DFT-PBE predicts that lithium tetraborate (C2, No. 5) has an atomic volume of 7 Å^3/atom. In the lab, Li2B4O7 (I41cd) shows a volume of 8.89 Å³/atom (diffraction).
DFT (r2SCAN) gives CsK₄Br₅ (Pmma, No. 51) an atomic volume of 46 Å^3/atom.
hybrid DFT (HSE06) predicts that TlAg₃S₂ (P3̄m1, No. 164) has a net magnetic moment μ of 0.0 Bohr magnetons per atom.
r2SCAN+rVV10 predicts that K₄WO₄Te (P3m1, No. 156) has a formation enthalpy of -2.0 eV per atom.
DFT (r2SCAN) predicts that sodium zinc phosphate (P2₁/c, No. 14) has an atomic volume of 12 Å^3/atom. When NaZnPO4 (P21/c) is measured, the volume is 12.75 Å³/atom (diffraction).
r2SCAN+U predicts that LiScMo₃O₈ (P3m1, No. 156) has an atomic volume of 11 Å^3/atom.
DFT (r2SCAN) predicts that BaFeO3 (C2/m) (remark: the magnetic order is undecided) has a highest magnetic moment on any atom of 3.68 μ_B and a spontaneous magnetization of 0.00 T. Experiment gives BaFeO3 (cubic perovskite, Pm-3m) a saturation moment per atom of 0.7 μB (powder, in a saturating field, magnetisation).
DFT (r2SCAN) gives MoMnCo₄Ga₂ (P4/mmm, No. 123) a net magnetic moment μ of 0.0 Bohr magnetons per atom.
r2SCAN+rVV10 predicts that magnesium iodate (P2₁, No. 4) has a net magnetic moment μ of 0.0 Bohr magnetons per atom.
DD-r2SCANH with spin-orbit coupling gives lithium zinc silicate (I4̄, No. 82) a calculated band-gap energy of 8.0 eV.
DFT (r2SCAN) gives LiRhZnSb (F4̄3m, No. 216) a net magnetic moment μ of 0.0 Bohr magnetons per atom.
r2SCAN+rVV10 gives Ba₂H₂Te (I4/mmm, No. 139) an atomic volume of 26 Å^3/atom.
DFT (r2SCAN) predicts that Mn4Pd5Sn4 (P-4m2) (remark: the magnetic order is undecided) has a highest magnetic moment on any atom of 4.24 μ_B, a spontaneous magnetization of 0.82 T, an abs(P(E_F)) of 17 % and an energy change from FM to the most stable non-FM ordering of 2 meV per magnetic atom.
DFT (r2SCAN) predicts that MnSe2 (Pnnm) has an atomic volume of 22 Å^3/atom. When MnSe2 (Pa-3) is measured, the volume is 22.02 Å³/atom (diffraction).
DFT (r2SCAN) gives Th₃PaO₈ (R3̄m, No. 166) a formation enthalpy of -4.1 eV per atom.
r2SCAN+U+rVV10 gives monoclinic manganese metavanadate (remark: the magnetic order is undecided) a net magnetic moment μ of 0.6 Bohr magnetons per atom.